{"formula": "D019 Co₃Nb", "case": "(101̄0) surface, slab thickness = 9.0 Å", "xc": "DFT-PBEsol", "theoretical band gap [eV]": 0.0}
{"formula": "orthorhombic perovskite LaO₃Sc", "case": "(001) surface, slab thickness = 11.3 Å", "xc": "DFT-PBEsol", "theoretical band gap [eV]": 3.7, "measured": "bulk LaO3Sc (Pnma): band gap 6.0 eV (onset of optical conductivity)"}